Computed values

## ZrC (space group P63mc), -3% biaxial strain in the (0001) plane, other dimensions held
DFT-PBEsol results
CBM effective mass: 0.31 m_0

## Al₄HfZrC₅ (space group R3m), -1% biaxial strain parallel to (0001)
DFT-PBEsol results
a: 3.288 Å
unit-cell parameter c: 40.94 Å
density: 5.689 g/cm^3
mean nearest-neighbour distance: 2.068 Å
minimum first-shell coordination distance d_min of Hf: 2.308 Å
longest center-to-vertex distance in the Hf coordination polyhedron: 2.339 Å

## CoNi6Al (space group P4/mmm)
DFT-PBEsol results
density of electronic states g(E) within roughly 0.2 eV on either side of the Fermi level: 1.097 states/eV per atom
degree of spin polarisation around EF: -62.17 %
maximum local spin moment: 1.898 μ_B

## SnZr₂WS₈ (space group P3m1)
rev-vdW-DF2 results
mean atomic volume: 21.2 Å³/atom

## ScPb₂AsO₆ (space group Fm3̄m)
MACE-MPA-0 (machine-learned potential) results
mean atomic volume: 12.7 Å³/atom

## ordered TaSi₀.₅Ge₀.₅ (space group Pmm2)
PET-OMAD-S (machine-learned potential) results
remark: without LO-TO splitting
top zone-centre optical mode: 382 cm-1

## LuPO₄ (space group P6₄22)
MACE-MPA-0 (machine-learned potential) results
ΔEf: -3.17 eV atom⁻¹
expt.: LuPO4 (I41/amd): formation enthalpy = -1956 kJ/mol (powder, 298.15 K, oxide-melt solution calorimetry)

## Co₃NiCu₄ (space group C2)
MACE-MPA-0 (machine-learned potential) results
ΔEf: 0.12 eV atom⁻¹

## SrLaZnNbO₆ (space group F4̄3m)
MACE-MPA-0+D3(BJ) (machine-learned potential) results
remark: without LO-TO splitting
top zone-centre optical mode: 837 cm-1

## InGaNSb (space group P3m1)
PET-OMat-S (machine-learned potential) results
remark: without LO-TO splitting
top zone-centre optical mode: 593 cm-1

## ordered W₀.₅Mo₀.₅S₂ (space group P6̄m2)
r2SCAN+D3(BJ) results
mean atomic volume: 17.9 Å³/atom

## ScBiAl2O6 (space group R32)
DFT-PBEsol results
hole effective mass (harmonic mean over directions): 1.288 m_0

## A15 V3Pb (space group Pm-3n)
MS2 results
density of electronic states g(E) within roughly 0.2 eV on either side of the Fermi level: 1.232 states/eV per atom

## AuAgSn₂ (space group Imm2)
PET-OMat-S (machine-learned potential) results
isotropic shear modulus μ (Hill approximation): 12.98 GPa
aggregate Young's modulus Y (VRH): 36.48 GPa

## rutile VO2 (space group P42/mnm)
PET-OMAD-S (machine-learned potential) results
softest optical mode frequency at q = 0 (negative if unstable): -117.2 cm-1

## GeSSe (space group P3̄m1), +0.75% biaxial strain parallel to (0001)
PBE+D3(BJ) results
mean atomic volume: 20.9 Å³/atom

## Rb₄Pd₃Ni₃S₈ (space group C2), +2% biaxial strain parallel to (001)
DFT-PBEsol results
remark: doubtful
CBM effective mass: 1.05 m_0

## Cd3PSb (space group Pmm2)
DFT-PBE results
ΔEf: 0.06 eV atom⁻¹

## GeBiSbTe₄ (space group I4̄m2)
DFT (LDA) results
ΔEf: 0.02 eV atom⁻¹

## EuY2S4 (space group I-42d)
PBE+U results
magnetization M: 1.00 μ_B/atom

## La₂Ni₃Ge₅ (space group Ibam)
DFT-PBE results
a: 9.885 Å
b-axis lattice constant: 12.00 Å
unit-cell parameter c: 6.038 Å

## TiSiO4 (space group Cmmm)
revPBE results
ΔEf: -2.61 eV atom⁻¹

## Co₂B (space group I4/mcm), -1.5% biaxial strain parallel to (001)
DFT-PBE results
a: 4.874 Å
unit-cell parameter c: 4.325 Å
density: 8.318 g/cm^3
mean nearest-neighbour distance: 2.108 Å
minimum first-shell coordination distance d_min of B: 2.108 Å
longest center-to-vertex distance in the B coordination polyhedron: 2.162 Å
expt.: unstrained Co2B (C16 (CuAl2 type), I4/mcm): a = 5.012, c = 4.22 Å; unstrained Co2B (I4/mcm): density = 8100 kg/m³

## NaCl-type HfC
DFT-r2SCAN results
remark: doubtful: it includes the strain energy of another functional's geometry
ΔEf: -1.13 eV atom⁻¹
expt.: formation enthalpy = -218.8 kJ/mol, or -1.134 eV/atom